| compound | symmetry | case | functional | remark | result | measured |
|---|---|---|---|---|---|---|
| Bi2Sb2Te | R-3m | - | r2SCAN+rVV10 | - | volume per atom 31.7 A^3/atom | - |
| rhombohedral MgZnO<sub>2</sub> | #166 | temperature: 300 | Boltzmann equation in r2SCAN | - | average lattice thermal conductivity at 300 K from the Boltzmann transport equation with r2SCAN 11.51 W/mK; r2SCAN phonon thermal conductivity κ<sub>ph</sub> in the direction of poorest heat conduction at 300 K 10.0 W/mK; ratio of largest to smallest principal lattice thermal conductivity at 300 K from the phonon Boltzmann equation at the r²SCAN level 1.23; mean phonon Γ/ω at 300 K (r2SCAN BTE) 2.80 %; fraction of the phonon thermal conductivity carried by interband tunneling at 300 K (r2SCAN BTE) 4.00 % | - |
| Al2Te3 | P31 | - | HSE06 | - | volume per atom 32.3 A^3/atom | - |
| BaAl4Se7 | Pc | - | HSEsol | - | high-frequency dielectric constant ε<sub>∞</sub> 5.35; lowest zone-centre optical mode frequency 9 cm-1; highest phonon frequency at Γ with the non-analytical term correction 445 cm-1 | - |
| C-type scandium oxide(111) | - | - | r2SCAN | - | IP 6.37 eV | - |
| Zr4CN2Cl2 | P-3m1 | - | r2SCAN+D4 | - | G 38 GPa; Young's modulus E 97 GPa | - |
| orthorhombic lithium metaborate | #36 | - | G0W0 with the Bethe-Salpeter equation (from r2SCAN) | - | theoretical optical bandgap at the G0W0/BSE level 7.40 eV; energy of the lowest-lying direct excitonic state at the G₀W₀+BSE level 7.40 eV; theoretical electron–hole binding energy counted in the optical gap E<sub>opt</sub> 1.36 eV | LiBO2 (P21/c): optical gap 7.56 eV (vacuum-UV transmission cutoff) |
| rhombohedral Cu<sub>6</sub>SnO<sub>3</sub>(01-12) | #148 | - | r2SCAN | perhaps lowered by a distortion | surface formation energy 1.14 J/m² | - |